Calculated properties

1. TiIn [P4/mmm], on the lattice of MnIn: PBEsol mean distance to the closest neighbouring atom 2.820 Å, mean distance between the titanium site and the 12 closest atoms 2.847 Å
2. PbAl4Sb4S [R3m]: HSE06 (remark: without LO-TO splitting) maximum zone-center phonon frequency (no LO-TO splitting) 427 cm-1
3. tetragonal perovskite PbTiO3: PBEsol (remark: doubtful: two programs disagree under PBEsol) bulk modulus 82 GPa [observed: bulk modulus 81.56 GPa]
4. SiGe [P-3m1], +1.5% biaxial strain in the (0001) plane, other dimensions held: BEEF-vdW ΔE vs. the undeformed cell 5.417 meV/atom, mean in-plane stress (negative in compression) 2.639 GPa
5. orthorhombic Ba2CuPtGe6 [Amm2, orthorhombic]: OFR2 formation enthalpy -0.53 eV atom⁻¹
6. monoclinic PbSnSeTe [P21/m, monoclinic]: LDA (remark: doubtful: differences from other cells or methods may come from unequal k-meshes, smearings or other settings) maximum phonon frequency at Γ (simulation cell) 125.6 cm-1
7. tetragonal ScPdIn5 [P4/mmm, tetragonal]: PET-OMAD-S (machine-learned potential) elastic stiffness constant C44 21.77 GPa, isotropic Poisson ratio (VRH) 0.351, longitudinal sound speed in the polycrystalline material 3.621 km/s, transverse acoustic velocity vT in polycrystalline form 1.737 km/s, elastic-constant Debye temperature TD 208.2 K
8. orthorhombic La2Au3Cu [Pmm2, orthorhombic]: r2SCAN+D3(BJ) density of states within about 0.2 eV of the Fermi energy 0.672 states/eV per atom
9. rhombohedral Na2TiTeO6 [R3, rhombohedral], (0001) in-plane biaxial strain of -1.6%: MACE-MPA-0 (machine-learned potential) (remark: without LO-TO splitting) maximum zone-center phonon frequency (no LO-TO splitting) 678 cm-1
10. C15 NbCo2 [Fd-3m]: MACE-MPA-0 (machine-learned potential) mean atomic volume 12.8 A^3/atom [observed: volume 12.95 Å³/atom (diffraction)]
11. tetragonal InGaAl2Sb4 [P-4m2, tetragonal]: PBEsol+D3 hole effective mass mh* harmonically averaged over directions 0.105 m_e
12. trigonal Zn2SSe [P3m1, trigonal], (0001) in-plane biaxial strain of -0.5%: WC theoretical direct band gap 1.353 eV